First-principles data

Task: estimate the PBEsol result for Ga at the Au position (GaAu) in AuBa4Sr (space group P21/m) (substitution level 1/4).
Answer: substitution energy E_sub 0.93 eV

Measurements on Cu3V2O8 (P21/c) find a = 6.253, b = 8.002, c = 6.377 Å (powder X-ray diffraction, on the paper's own axes).
Q: What does r2SCAN give for Cu3V2O8 (space group P21/c) (remark: not the ground state)?
A: The cell length a is 6.224 Å, the cell length b is 7.937 Å, the c-axis length is 6.437 Å and the conventional unit cell angle β is 110.3 °.

Task: estimate the r2SCAN result for Ga3GeMn8 (space group Amm2).
Answer: ΔH_f -0.10 eV/atom

Q: What does HSE12s give for the (11-20) surface of BeZn4S3Te2 (space group R3m) (7.9 Å film) (remark: doubtful: it includes the strain energy of another functional's geometry)?
A: The surface formation energy is 0.11 J/m^2.

Q: What does OFR2 give for W at the Ta position (WTa) (15-fold site) in Cr3Ta4 (space group Cmmm) (substitution level 1/16)?
A: The density of states N(E) averaged over approximately E_F ± 0.4 eV is 0.847 states/eV per atom.

Q: What does PBEsol give for Ru at the Fe position (RuFe) (site 3 of 3) in Co3Fe3Ni4 (space group P3m1) (doped with 16.7% ruthenium)?
A: The density of states N(E) averaged over approximately E_F ± 0.4 eV is 1.172 states/eV per atom, the spin polarization ratio near the Fermi energy is -36.26 %, the total spin magnetic moment of the cell is 26.45 μB and the maximum local spin moment is 2.424 μB.

Q: What does LDA give for a neutral Nb vacancy in NbMoN (space group P4/nmm) (24-atom cell, from the pure elements) (remark: doubtful: it includes the strain energy of another functional's geometry)?
A: The E_form is 3.67 eV.

Task: estimate the PET-OMAD-S (machine-learned potential) result for C4Hf5Mo2N4Ti (space group C2).
Answer: atomic volume 11.1 Å³/atom